Calculated properties

1. PtFeCo$_3$Ni$_3$ (P4mm, No. 99): PBEsol average volume per atom 11.2 Å3/atom
2. anatase-type zirconium(IV) oxide: HSE06@PBE calculated energy band gap 5.89 eV [lab value: ZrO2 (phase not stated): band gap 5.8 eV (gate oxide)]
3. metallic silver (Ag) (Fm-3m, No. 225): PET-OMat-S (machine-learned potential) average volume per atom 17.9 Å3/atom [lab value: volume 17.05 Å³/atom (293 K, diffraction)]
4. In$_4$P$_3$Cl$_3$ (P-1, No. 2), +2% biaxial strain in the (001) plane: optB88-vdW average volume per atom 26.4 Å3/atom
5. Ti$_3$SiO$_8$ (C2/m, No. 12), +0.8% biaxial strain in the (001) plane: rigid-ion Morse (force field) average volume per atom 10.0 Å3/atom
6. CoPtCu$_6$ (P-6m2, No. 187): MACE-MPA-0 (machine-learned potential) elastic stiffness coefficient c$_{44}$ 44.02 GPa
7. ZrSiC$_2$ (P3m1, No. 156), -1% biaxial strain in the (0001) plane: MACE-MPA-0 (machine-learned potential) frequency of the lowest Γ-point optical mode (negative values denote imaginary frequencies) -41.67 1/cm
8. TaNbP2 (Pmm2), +1.6% uniaxial strain along [010]: PBE (remark: doubtful) average Fermi velocity 3.357 10⁵ m/s